First-principles data

1. In$_{2}$NP (11$\bar{2}$0) surface (space group P3m1, trigonal), film thickness 3.9 Å: DFT (LDA) conduction band minimum below the vacuum level 4.16 eV
2. AlBAs$_{2}$ (11$\bar{2}$0) surface (space group R3m, rhombohedral), film thickness 5.5 Å: DFT (LDA) conduction band minimum below the vacuum level 4.04 eV
3. reidite (ZrSiO$_{4}$), (001) surface plane, film thickness 5.3 Å: HSE06@PBE conduction band minimum below the vacuum level 2.53 eV
4. LiSbTe2 (space group P-3m1), (10-10) surface, 11.1 Å film: optB88-vdW conduction band minimum below the vacuum level 4.43 eV
5. 1T-HfS$_{2}$ (space group P$\bar{3}$m1, trigonal), nanosheet, 1L: DFT (LDA) conduction band minimum below the vacuum level 5.43 eV
6. Sb$_{4}$S$_{3}$Se$_{3}$ (space group Pmn2$_{1}$, orthorhombic), nanosheet, 2-layer stack: PBE0@PBE conduction band minimum below the vacuum level 3.79 eV
7. AlTaO$_{4}$ (010) surface (space group C2/c, monoclinic), film thickness 10.0 Å: DFT-PBE conduction band minimum below the vacuum level 3.81 eV
8. PbCdTe$_{2}$ (100) surface (space group Pmn2$_{1}$, orthorhombic), film thickness 4.6 Å: DFT (LDA) conduction band minimum below the vacuum level 4.28 eV
9. In$_{2}$GaS$_{3}$, nanosheet: SCAN conduction band minimum below the vacuum level 4.08 eV
10. (112̄0) YLuSe₂F₂ surface (space group R3̄m, No. 166), 4.0 Å film: DFT-HSE06 conduction band minimum below the vacuum level 3.26 eV
11. CrTaO$_{4}$ (110) surface (space group I4$_{1}$md, tetragonal), film thickness 9.3 Å: DFT-PBE conduction band minimum below the vacuum level 5.29 eV
12. Hf$_{2}$ZrSeS$_{5}$, neutral Se$_\text{S}$ (site 2 of 3) in a sheet, periodic cell with 36 atoms: HSE03 conduction band minimum below the vacuum level 5.07 eV
13. NaZnAs (100) surface (space group P4/nmm, tetragonal), film thickness 10.3 Å: PBE+D3(BJ) conduction band minimum below the vacuum level 3.46 eV
14. ZrTiO$_{4}$ (100) surface (space group Pmma, orthorhombic), film thickness 5.8 Å: DFT-PBEsol conduction band minimum below the vacuum level 4.24 eV
15. α-GeSe (space group Pnma), sheet, 4 layers: DFT-r2SCAN conduction band minimum below the vacuum level 3.70 eV; vs experimental value: GeSe (Pnma): electron affinity 4.27 eV (ionisation energy less the band gap)
16. GeSi$_{4}$ (100) surface (space group C2/m, monoclinic), slab thickness 5.6 Å, H-passivated: DFT-PBE conduction band minimum below the vacuum level 3.30 eV